BaFeF4 (Cmc21): theory against experiment

### Volume
| source | value | notes |
|---|---|---|
| measured | 15.33 Å³/atom | diffraction |
| LDA | 14.04 Å³/atom | calculated |
| PBEsol | 14.8 Å³/atom | calculated |
| HSE06 | 15.55 Å³/atom | calculated |
| r2SCAN+D3 | 14.95 Å³/atom | calculated |
| PET-OMat-S (machine-learned potential) | 16.21 Å³/atom | calculated |
| r2SCAN+rVV10 | 14.79 Å³/atom | calculated |
| PBE0 | 15.52 Å³/atom | calculated |
| r2SCAN+U | 15.25 Å³/atom | calculated |
| r2SCAN0 | 15.05 Å³/atom | calculated |
| r²SCAN | 15.12 Å³/atom | calculated |
| BLYP | 16.43 Å³/atom | calculated |
| PBE | 15.82 Å³/atom | calculated |
| PBE+U | 15.99 Å³/atom | calculated |
| r2SCAN+D4 | 15 Å³/atom | calculated |

### Néel temperature
| source | value | notes |
|---|---|---|
| measured | 54 K | - |
| measured | 60 K | roughly |
| r2SCAN+U | 29 K | calculated |

### Density
| source | value | notes |
|---|---|---|
| measured | 4.74 g/cm³ | - |
| HSEsol | 5.02 g/cm³ | calculated |
| HSE06 | 4.79 g/cm³ | calculated |
| r2SCAN+U | 4.88 g/cm³ | calculated |
| r²SCAN | 4.93 g/cm³ | calculated |
| PBE | 4.71 g/cm³ | calculated |
| PBEsol | 4.975 g/cm³ | calculated |
| r2SCAN+rVV10 | 5.04 g/cm³ | calculated |